Simulation summary

Q: What does r2SCAN give for tetragonal NaAgPdCl6 (P42nm)?
A: The electron density of states mass is 1.5 m_e, the effective density of conduction states at 300 K is 4.6e+19 per cm³, the distance to the next conduction band is 0.00 eV, the hole mass is 4.4 m_e, the hole density of states mass is 12 m_e and the effective density of valence states at 300 K is 1.1e+21 per cm³.

Q: What does r2SCAN+SOC give for monoclinic AcCrO4Br (C2/m)?
A: The r2SCAN gap with the coupling is 1.27 eV.

Experiment gives SrRh2B2 (Fddd) a volume of 15.02 Å³/atom (diffraction).
Q: What does r2SCAN give for tetragonal SrRh2B2 (I4/mmm)?
A: The volume is 16.0 Å³/atom.

Task: estimate the r2SCAN+rVV10 result for Ca2YAgTe4 (P2/m).
Answer: hole mass (along b) 0.26 m_e, hole mass (at 6° from [101]) 0.79 m_e and hole mass (at 6° from [10−1]) 3.8 m_e

Q: What does r2SCAN give for triclinic NbV6Mo12 (P-1)?
A: The states at the Fermi level is 0.54 per eV per atom.

Task: estimate the r2SCAN result for monoclinic La2Mg3Rh2 (C2/m).
Answer: states at the Fermi level per eV per atom of its element (La 5d) 0.78, states at the Fermi level per eV per atom of its element (La 4f) 0.066 and states at the Fermi level per eV per atom of its element (Rh 4d) 0.27

Q: What does r2SCAN+rVV10 give for Cs2Mg2Po3 (C2/m)?
A: The electron density of states mass is 0.19 m_e, the effective density of conduction states at 300 K is 2.1e+18 per cm³, the distance to the next conduction band is 1.00 eV, the hole mass is 1.1 m_e, the hole density of states mass is 1.9 m_e and the effective density of valence states at 300 K is 6.5e+19 per cm³.

Q: What does r2SCAN give for orthorhombic Ca2YGa4 (Immm)?
A: The states at the Fermi level per eV per atom of its element (Ca 3d) is 0.33, the states at the Fermi level per eV per atom of its element (Y 4d) is 0.67, the states at the Fermi level per eV per atom of its element (Ga 4s) is 0.011 and the states at the Fermi level per eV per atom of its element (Ga 4p) is 0.34.